angelellite (Fe4O3(AsO4)2) (P-1): theory against experiment

Volume: calculated: r²SCANh 11.09 Å³/atom; r²SCAN+U 11.24 Å³/atom; r2SCAN 11.13 Å³/atom | lab: 11.08 Å³/atom (diffraction)
Density: calculated: r2SCAN 4.82 g/cm³; r²SCANh 4.84 g/cm³; r²SCAN+U 4.77 g/cm³ | lab: 4.87 g/cm³ (angelellite); 4.95 g/cm³ (angelellite, measured specific gravity, natural mineral with some Sb)